Calculated properties

formula, space group, case, functional, remark, top optical phonon [cm⁻¹], experimental value
ordered Si0.5Ge0.5, No. 166, "(10-10) biaxial strain, ε_∥ = +3%, ε_⊥ = 0", Tersoff (force field), without LO-TO splitting, 473, "Si0.5Ge0.5 (diamond-type random alloy, Fd-3m): highest zone-centre phonon = 490 cm⁻¹ (film, 300 K, Raman scattering)"
theta-TaN, P-6m2, -, vdW-DF, without LO-TO splitting, 521, -
WNb3, P4/mmm, -0.8% biaxial strain in the (100) plane, PET-OMat-S (machine-learned potential), without LO-TO splitting, 239, -
HfTe2, P-3m1, -, optB88-vdW, without LO-TO splitting, 165, -
Cd3S2Se, No. 164, -, PET-OMAD-S (machine-learned potential), without LO-TO splitting, 248, -
SnWO5, Pm, -, PET-OMat-S (machine-learned potential), without LO-TO splitting, 842, -
GaNbC2, No. 186, -, MACE-MPA-0+D3(BJ) (machine-learned potential), without LO-TO splitting, 486, -
Cu2Al3, No. 164, under biaxial strain of -1.6% in the (0001) plane, EAM (force field), without LO-TO splitting, 313, -
WZ InAs, -, "(11-20) biaxial strain, ε_∥ = +1%, ε_⊥ = 0", GFN1-xTB (tight binding), without LO-TO splitting, 224, "InAs (P63mc): highest zone-centre phonon = 217.2 cm⁻¹ (nanostructure, 78 K, Raman scattering)"
Ge2ZrSnO6, No. 160, at 9 gigapascals, DFT-PBEsol, without LO-TO splitting, 850, -
ordered Hf0.5Ti0.5S2, No. 11, -, MACE-MPA-0 (machine-learned potential), without LO-TO splitting, 326, -
Ru2FeSn, Fm-3m, -, DFT-PBEsol, without LO-TO splitting, 224, -
YAl2Cu3O6, C2/m, -, MACE-MPA-0+D3(BJ) (machine-learned potential), without LO-TO splitting, 733, -
RuNiCu2, Pmm2, -, MACE-MPA-0 (machine-learned potential), without LO-TO splitting, 221, -
ordered Zr0.5Ti0.5N, No. 123, "ε_[001] = +1.5%, uniaxial", DFT-PBE, without LO-TO splitting, 556, -
ordered In0.5Al0.5N, No. 156, "(0001) biaxial strain, ε_∥ = +1.5%, ε_⊥ = 0", DFT-PBE, without LO-TO splitting, 666, -